DFT results

1. CNTa<sub>2</sub>Ti<sub>2</sub> (P3m1): r²SCAN+SOC density of states within about 0.2 eV of the Fermi level 0.603 states/eV per atom
2. CaPd2Zn2 (I4/mmm): PET-MAD-S 1.6 (machine-learned potential) shear modulus (Hill average) 21.37 GPa, Young's modulus (Hill average) 58.85 GPa, elastic constant C11 94.33 GPa, elastic constant C12 59.24 GPa, elastic constant C13 75.19 GPa, elastic constant C33 132.6 GPa
3. Ti2IrNi3 (R-3m): r²SCAN density 9.824 g/cm³, mean distance to the nearest neighbour 2.503 Å, lattice constant a 4.680 Å, lattice constant c 12.41 Å, mean distance from the Ti site to its 16 nearest neighbours 2.853 Å
4. In5GaAl2O12 (P1), +3% biaxial strain in the (100) plane, other dimensions held: GGA-PBEsol (remark: without LO-TO splitting) highest zone-center phonon frequency 645 cm⁻¹
5. MgO<sub>4</sub>Se (I-4), +1.5% biaxial strain in the (001) plane: GGA-PBEsol (remark: without LO-TO splitting) highest zone-center phonon frequency 886 cm⁻¹
6. KLiMgO<sub>2</sub> (C2/m): GGA-PBEsol volume 12.9 Å³ per atom
7. CaCd2Sb2 (P-3m1), at 6 GPa: r²SCAN lattice constant a 4.536 Å, lattice constant c 7.293 Å, density 6.496 g/cm³, mean distance to the nearest neighbour 2.872 Å, shortest distance from Cd to its first shell of neighbours 2.813 Å, longest distance from Cd to its first shell of neighbours 3.225 Å [lab value: CaCd2Sb2 (P-3m1) at ambient pressure: a = 4.649, c = 7.597 Å (diffraction)]
8. scheelite-type LuO<sub>4</sub>V (I4<sub>1</sub>/a): HSE12s lowest optical phonon at the zone centre (negative if imaginary) 114.8 cm⁻¹
9. InO<sub>4</sub>ScZn (R3m): GGA-PBEsol calculated band gap 1.83 eV
10. ClInS (R3m): r²SCAN+D3(BJ) (remark: without LO-TO splitting) highest zone-center phonon frequency 359 cm⁻¹
11. YCuS2 (R-3m): PBEsol+U (remark: without LO-TO splitting) highest zone-center phonon frequency 420 cm⁻¹
12. Bi<sub>2</sub>Ir<sub>2</sub>SSe (P2<sub>1</sub>): r²SCAN+D3(BJ) (remark: doubtful) mean electronic relative permittivity 19.93, long-wavelength refractive index (mean over directions) 4.465
13. Hf<sub>2</sub>RhZr (P4/mmm), -1.6% uniaxial strain along [110]: SG4 lowest optical phonon at the zone centre (negative if imaginary) 80.80 cm⁻¹
14. Ta (Im-3m), +1.2% uniaxial strain along [111]: r²SCAN+SOC density of states within about 0.2 eV of the Fermi level 1.327 states/eV per atom, mean Fermi velocity 5.844 10⁵ m/s, Drude plasma energy (mean over directions) 8.630 eV, Drude plasma energy (in the basal plane) 8.638 eV, Drude plasma energy (along c) 8.614 eV, resistivity times mean free path, ρλ (mean over directions) 4.391 10⁻¹⁶ Ω m² [lab value: unstrained Ta (Im-3m): plasma energy = 7.2 eV (295 K, Drude fit)]
15. MoTaTiW (Pmmm): r²SCAN calculated band gap 0.00 eV
16. Ga<sub>3</sub>InP<sub>2</sub>Sb<sub>2</sub> (Pm), -4.5% uniaxial strain along [100], other dimensions held: r²SCAN-L density of states within about 0.2 eV of the Fermi level 0.038 states/eV per atom
17. Ag<sub>2</sub>HgS<sub>2</sub>Se<sub>2</sub>Si (Fmm2): PET-MAD-S 1.6+D3(BJ) (machine-learned potential) bulk modulus 56 GPa
18. CsNaO<sub>4</sub>Os (I-4): HSE calculated smallest direct gap 2.596 eV, shear modulus (Hill average) 5.80 GPa, Young's modulus (Hill average) 15.39 GPa, elastic constant C11 28.28 GPa, elastic constant C12 5.51 GPa, elastic constant C13 10.35 GPa
19. CaO<sub>5</sub>V<sub>2</sub> (Pmmn): PBEsol+U net magnetic moment 0.00 μB per atom
20. HfPtS<sub>8</sub>Sn<sub>2</sub> (C2/m), +3% biaxial strain in the (100) plane: DD-r²SCANH+SOC calculated smallest direct gap 1.983 eV
21. Na<sub>2</sub>Pb<sub>2</sub>S<sub>3</sub> (C2/m), -0.75% uniaxial strain along [001]: r²SCAN+rVV10+SOC volume 27.8 Å³ per atom
22. ZrTe2S (P21/m): mBEEF density of states within about 0.2 eV of the Fermi level 0.170 states/eV per atom
23. Mo<sub>4</sub>Ta (R-3m): EAM (force field) lowest optical phonon at the zone centre (negative if imaginary) 147.7 cm⁻¹
24. Ba<sub>2</sub>CsIO<sub>6</sub> (R3): r²SCAN volume 20.2 Å³ per atom